First-principles data

intermetallic Au₃NiCu₄Sn₄ [Amm2] by SevenNet-l3i5 (machine-learned potential) (remark: without LO-TO splitting) → highest zone-center phonon 204 cm-1
TiWMoSi₆ (titanium tungsten molybdenum silicide) [Fmm2] by MACE-MPA-0 (machine-learned potential) (remark: without LO-TO splitting) → highest zone-center phonon 387 cm-1
Ru2PtNiSi4 [Pm] by PET-OMat-S (machine-learned potential) (remark: without LO-TO splitting) → highest zone-center phonon 448 cm-1
SiGe [Pmma] by PET-OMAD-S (machine-learned potential) (remark: without LO-TO splitting) → highest zone-center phonon 477 cm-1 [lab value: Si0.5Ge0.5 (diamond-type random alloy, Fd-3m): highest zone-centre phonon = 490 cm⁻¹ (film, 300 K, Raman scattering)]
Ti₂N₂FBr, sheet by GGA-PBEsol (remark: without LO-TO splitting) → highest zone-center phonon 643 cm-1
Ca₂SeTe [R3m] by GGA-PBEsol (remark: without LO-TO splitting) → highest zone-center phonon 222 cm-1
Cu₂O (copper oxide) [Pn3̄m] by GGA-PBE (remark: without LO-TO splitting) → highest zone-center phonon 618 cm-1 [lab value: highest zone-centre phonon = 79 meV (Γ4- (Γ15-) mode)]
intermetallic SmCe [P4/mmm] by PET-OMat-S (machine-learned potential) (remark: without LO-TO splitting) → highest zone-center phonon 105 cm-1
auricupride (AuCu₃) by LDA (remark: without LO-TO splitting) → highest zone-center phonon 249 cm-1
GaIn₃N₄ (gallium indium nitride) [P4̄3m] by GGA-PBE (remark: without LO-TO splitting) → highest zone-center phonon 570 cm-1
NbO₂ (niobium oxide), sheet by PET-MAD-S 1.6 (machine-learned potential) (remark: without LO-TO splitting) → highest zone-center phonon 575 cm-1
HfNbO₄ (hafnium niobium oxide) [Pc] by MACE-MPA-0 (machine-learned potential) (remark: without LO-TO splitting) → highest zone-center phonon 632 cm-1
CsYF₄ (cesium yttrium fluoride) [R3̄m] by PET-MAD-S 1.6+D3(BJ) (machine-learned potential) (remark: without LO-TO splitting) → highest zone-center phonon 472 cm-1
B2 RuAl, ε_[001] = -4.5%, uniaxial by PET-OMAD-S (machine-learned potential) (remark: without LO-TO splitting) → highest zone-center phonon 330 cm-1
hcp Au [P6₃/mmc], -0.8% biaxial strain parallel to (112̄0) by PET-OMat-S (machine-learned potential) (remark: without LO-TO splitting) → highest zone-center phonon 139 cm-1
VTaSi₄ (vanadium tantalum silicide) [C2/m] by SevenNet-0 (machine-learned potential) (remark: without LO-TO splitting) → highest zone-center phonon 333 cm-1